DFT results

compound; symmetry; system; theory; calculated direct band gap [eV]; expt.
ordered PtS0.75Se1.25; Pm, no. 6; 2D sheet, 2 layers; HSE06+D3; 1.535; -
In3AsSSe2; Pmn21; (100) surface, 8.2 Å film; HSE06; 1.949; -
(010) HfPbO3 surface; P21/m, no. 11; 6.9 Å film; HSEsol; 4.189; bulk HfPbO3 (perovskite, Pbam): band gap 3.4 eV (optical measurement)
ordered PbSe0.4Te0.6; Immm, no. 71; -; HISS; 1.042; -